We ran GW (G₀W₀@PBE) on rutile MgF2 (P42/mnm, no. 136) (at 6 gigapascals) and found that its calculated smallest valence-to-conduction band gap at the same k-point is 11.82 eV. Experiment gives MgF2 (P42/mnm) at ambient pressure a band gap of 12.4 eV (reflectance).
When ordered Sc0.5Ga0.5N (P-4m2, no. 115) is calculated with GW (G₀W₀@PBE), the calculated smallest valence-to-conduction band gap at the same k-point is 3.760 eV.